Simulation summary

Formula	Space group	System	lab value	Theory	Remark	Result
Zr4Cu3As8	P-42m	-	-	r²SCAN	-	density 7.20 g/cm3; energy above the convex hull of competing phases 25 meV per atom; cohesive energy per atom 4.57 eV/atom; electronic density of states at the Fermi level N(E$_F$) 0.26 per eV per atom
CuHg2GaS4	Cm	(001) surface	-	r²SCAN	-	surface energy per unit area 0.29 J m⁻²
Bi$_2$SbSe (01-15) surface	R-3m, No. 166	-	-	r2SCAN+rVV10	-	work function Φ 4.55 eV
SrCaU2O8	R-3m	-	-	PBE0	-	theoretical minimum direct energy gap 4.88 eV; density 7.75 g/cm3; energy above the convex hull of competing phases 1 meV per atom
Cu$_{12}$Nb$_3$SbTe$_{16}$	I-43m, No. 217	-	-	HSEsol	-	E$_f$ -0.29 eV/atom
Sc$_4$SbS$_2$ (023) surface	Cmcm, No. 63	-	-	r²SCAN	-	work function Φ 3.15 eV
MoAl$_{31}$Bi$_{16}$Sb$_{16}$	P1, No. 1	-	-	HSEsol	-	cell volume per atom 30.0 Å³/atom
brannerite-type ZnV$_2$O$_6$	C2/m, No. 12	-	band gap 2.09 eV (powder, diffuse reflectance)	r²SCAN	-	theoretical band gap E$_g$ 2.62 eV
TiGeO$_4$	I4$_1$md, No. 109	-	-	HSE06	-	theoretical band gap E$_g$ 3.17 eV
SnAs$_2$	Pa-3, No. 205	-	-	r2SCAN+rVV10, quasi-harmonic to first order	-	direction-averaged linear expansion coefficient α$_L$(300 K) computed with the r2SCAN functional 12.2 ppm/K; linear thermal expansivity α averaged from 300 K to 1000 K using the r2SCAN meta-GGA 13.1 ppm/K; r2SCAN-calculated mean Grüneisen constant at 300 K 1.40; isochoric temperature derivative of pressure at 300 K from r2SCAN 2.32 MPa/K
CaLaCd$_4$	Imm2, No. 44	-	-	r²SCAN	-	mean formation energy of a set of vacancies 1.35 eV
α-Sn	-	-	Sn (I41/amd): mean surface energy 0.69 J/m²	r2SCAN+rVV10	with most of the surface rearranged	Wulff shape elongation 1; flatness of the equilibrium crystal habit 1; mean surface energy of the equilibrium morphology 0.78 J m⁻²; 5 nm particle formation energy 0.209 eV/atom; sphericity of the equilibrium crystal shape 0.98; relative area of the {001} form in the equilibrium morphology 11.4 %
Zr$_3$PtC (130) surface	Cmcm, No. 63	-	-	r2SCAN+rVV10	-	surface energy per unit area 2.04 J m⁻²
AlCl3	C2/m	-	formation enthalpy -166.2 kcal/mol (298 K)	r²SCAN	-	E$_f$ -1.78 eV/atom
Ti$_5$N$_2$	C2/c, No. 15	-	-	r2SCAN+rVV10	-	E$_f$ -1.26 eV/atom
YAl$_3$N$_4$	Cm, No. 8	-	-	LDA	-	bulk modulus B 171 GPa
gamma-In$_2$Se$_3$	-	-	band gap 2.0 eV (γ, approximate)	G0W0 with spin-orbit coupling	-	theoretical band gap E$_g$ 2.17 eV
LaSbS3	Pna21	-	-	r²SCAN	-	magnetic moment 0.00 Bohr magnetons per atom
Sr$_2$GaIrO$_6$	C2/m, No. 12	-	-	r²SCAN	-	density 7.41 g/cm3; energy above the convex hull of competing phases 18 meV per atom; cohesive energy per atom 5.18 eV/atom; electronic density of states at the Fermi level N(E$_F$) 0.35 per eV per atom
BaHf$_{15}$Ti$_{16}$Al$_{16}$	P-3m1, No. 164	ISPIN = 1	-	r²SCAN	-	density 7.55 g/cm3; cohesive energy per atom 5.05 eV/atom; electronic density of states at the Fermi level N(E$_F$) 0.914 per eV per atom
YCr(BO$_3$)$_2$	R-3, No. 148	-	-	r2SCAN+U	-	E$_f$ -2.99 eV/atom
ZrCuGeAs (112) surface	P4/nmm, No. 129	-	-	the study of adsorption in HSE06+D4 (starting from r2SCAN's structures)	-	E$_{ads}$(H) from HSE06+D4 -0.72 eV; HSE06-D4 adsorption energy of OH -1.46 eV; difference in adsorption energies (H minus OH) at the HSE06-D4 level 0.74 eV
α-CdSO4	Pmn21	-	-	HSE06	-	theoretical band gap E$_g$ 5.26 eV
WRh$_3$ (30-31) surface	P6$_3$/mmc, No. 194	-	-	r²SCAN	-	work function Φ 4.91 eV